We ran r2SCAN on the tungsten manganese boride WMn$_{2}$B$_{4}$ in Immm, orthorhombic and found that its computed bandgap is 0.00 eV.

We ran r2SCAN on intermetallic YbZn$_{2}$ in Imma, orthorhombic and found that its formation energy is -0.39 eV per atom.

When the potassium sodium copper oxide KNa$_{2}$CuO$_{2}$ in I4mm, tetragonal is calculated with HSE06, the computed direct gap E$_{g}$^dir is 3.72 eV.

When the terbium lead telluride Tb$_{2}$PbTe in I4$_{1}$/amd, tetragonal is calculated with r2SCAN, the formation energy is -1.23 eV per atom.

We ran r2SCAN on B2 TiOs and found that its atomic volume is 14.6 Å³ per atom. Experiment gives it a volume of 14.47 Å³/atom (diffraction).

We ran r²SCANh on the cesium bismuth magnesium selenide CsBiMgSe$_{3}$ in Cmcm, orthorhombic and found that its computed direct gap E$_{g}$^dir is 1.79 eV, its computed electronic band gap E$_{g}$ with SOC included is 1.18 eV, its calculated density is 5.08 g/cm³ and its signed distance to the hull of all other phases (positive above) is 21 meV atom⁻¹.

We ran HSE06 on the strontium manganese hafnium oxide Sr$_{2}$MnHfO$_{6}$ in I4/m, tetragonal and found that its computed direct gap E$_{g}$^dir is 3.50 eV.

We ran r2SCAN on the (122) surface of Mn13Fe3 in Amm2 and found that its E$_{surf}$ is 1.86 J/m².